{"formula": "ordered Sn0.1Si0.4Ge0.5", "sg": "Imm2, No. 44", "xc": "RPBE", "remark": "doubtful", "CBM effective mass [m_0]": 0.27}
{"formula": "B4SbAs3", "sg": "P-43m, No. 215", "xc": "GGA-PBEsol", "formation energy from the elements [eV/atom]": 0.1}
{"formula": "SbI3Cl8", "sg": "P-1, No. 2", "xc": "PBE+D3(BJ)", "remark": "without LO-TO splitting", "highest phonon wavenumber at q = 0 (without LO–TO splitting) [cm-1]": 341}
{"formula": "SnO (tin(II) oxide)", "case": "two-dimensional crystal, in-plane ε_xx = ε_yy = +4%", "xc": "SevenNet-0 (machine-learned potential)", "remark": "without LO-TO splitting", "highest phonon wavenumber at q = 0 (without LO–TO splitting) [cm-1]": 397}
{"formula": "Sn3As4", "sg": "P63/m, No. 176", "xc": "GGA-PBE", "mass density [g cm⁻³]": 4.623, "mean nearest-neighbour (NN) spacing [Å]": 2.675, "lattice constant a [Å]": 11.21, "cell length c [Å]": 4.331, "avg. NN distance at the As site (3 neighbors) [Å]": 2.689}
{"formula": "β-brass (CuZn)", "xc": "GGA-PBE", "density of states within about 0.2 eV of the Fermi energy [states/eV per atom]": 0.247}
{"formula": "MoSSe", "sg": "P-6m2", "xc": "PBE+D3(BJ)", "mass density [g cm⁻³]": 6.217, "mean nearest-neighbour (NN) spacing [Å]": 2.464, "lattice constant a [Å]": 3.210, "cell length c [Å]": 12.39, "avg. NN distance at the Mo site (6 neighbors) [Å]": 2.464}
{"formula": "CuGaBr4", "sg": "C2/m, No. 12", "case": "uniaxially strained by -0.5% along [010]", "xc": "LDA", "calculated electronic band gap [eV]": 0.3}
{"formula": "In2Si2O7 (indium pyrosilicate)", "sg": "C2/m, No. 12", "case": "+1% (001) biaxial strain", "xc": "PET-MAD-S 1.6 (machine-learned potential)", "ΔE vs. the undeformed cell [meV/atom]": 1.631, "average in-plane normal stress (+ tensile, − compressive) [GPa]": 2.153}
{"formula": "zinc-blende ZnS", "case": "+1.5% [110]/[001] shear strain", "xc": "Stillinger-Weber (force field)", "remark": "without LO-TO splitting", "highest phonon wavenumber at q = 0 (without LO–TO splitting) [cm-1]": 474, "observed": "unstrained ZnS (F-43m): highest zone-centre phonon 277 cm⁻¹ (Raman scattering at room temperature)"}
{"formula": "EuNi3C", "sg": "Imma, No. 74", "xc": "PBE+U", "magnetic moment per atom [μB/atom]": 1.4}
{"formula": "Hf2Br3Cl3", "sg": "Cm", "case": "+2% biaxial strain in the (001) plane", "xc": "PBE+D3(BJ)", "density of states within about 0.2 eV of the Fermi energy [states/eV per atom]": 0.704, "ΔE vs. the undeformed cell [meV/atom]": 4.785, "average in-plane normal stress (+ tensile, − compressive) [GPa]": 1.461}